Calculated properties

HSE06 predicts that a neutral Pt interstitial in SnPt3Se8 (C2/m) (24-atom cell) has a calculated largest Eg near the Fermi energy of 0.508 eV and a calculated HOMO-LUMO gap of 0.508 eV.
SevenNet-0 (machine-learned potential) gives MgY2Ni9 (R3m) an elastic stiffness coefficient c44 of 48.24 GPa, a VRH Poisson's ratio of 0.336, a longitudinal sound velocity vl (polycrystalline) of 5.311 km/s, a vt (polycrystal) of 2.642 km/s and a Debye characteristic temperature from elastic data of 367.2 K.
r²SCAN+SOC predicts that MgSc2Au4In intermetallic (No. 166) (remark: doubtful: it includes the strain energy of another functional's geometry) has a formation energy of -0.77 eV atom⁻¹.
r2SCAN predicts that the point defect Cu(Ta) in 2Ha-TaSe2 (1 in 8) has a density of states within about 0.4 eV of the Fermi energy of 0.466 states/eV per atom.
EV93 predicts that the point defect Li(Cu) (site 2 of 2) in Cu3SiTe4 (No. 121) (1 in 12) has a density of states within about 0.4 eV of the Fermi energy of 0.473 states/eV per atom.
SevenNet-l3i5 (machine-learned potential) gives a (11-20)-oriented surface of CoCuSnBi intermetallic (No. 156) (4.1 Å film) a surface energy of 0.67 J/m2.
PET-OMAD-S (machine-learned potential) gives Ag2GeS3 (No. 8) a volume of 21.6 Å^3/atom. Measurements on Ag2GeS3 (Cmc21) find a volume of 22.06 Å³/atom (diffraction).
optB88-vdW gives the point defect Pb(As) in Zr4C2SbAs (No. 187) (1 in 4) a density of states within about 0.4 eV of the Fermi energy of 0.479 states/eV per atom.
SG4 gives Sr2Ga3 (Cmcm) a calculated E_gap of 0.00 eV.
HSE06 gives the point defect H(i)[0] in gallium aluminum phosphide Ga3Al5P8 (No. 38) (32-atom cell, from the pure elements) (remark: doubtful: it includes the strain energy of another functional's geometry) an E_f of 2.10 eV.
PBEsol gives Cu2HgSiS4 (No. 121) (remark: without LO-TO splitting) a highest optical phonon frequency at Γ of 499 cm-1.
HSE06 gives the point defect In(Ge) in KGeCl3 (No. 11) (1 in 6) an a of 5.659 Å, a b lattice parameter of 7.129 Å, a c-axis lattice parameter of 8.208 Å, a mean dopant–neighbour distance over the 3 closest atoms of 2.478 Å and a volume change per atom of 1.307 %.